* wolframite-type NiMoO4 (P2/c), Pt substituting for Mo (Pt_Mo), 1 out of 4: GGA-PBEsol M_tot per cell 6 Bohr magnetons, largest local spin magnetic moment μ_spin 1.169 Bohr magnetons
* Pd5SnSe (P4/mmm), Pb substituting for Sn (Pb_Sn), 1 out of 4: GGA-PBEsol substitution energy E_sub 1.00 eV
* Mg2Cd3Te5 (Imm2), (100) surface plane, 9.2 Å thick layer: r²SCAN calculated band-gap energy 2.35 eV; vs experimental value: Cd0.6Mg0.4Te (alloy, F-43m): band gap = 2.35 eV (film, 5 K)
* BaCaMo2O8 (I-4): r²SCAN formation energy per atom -2.77 eV/atom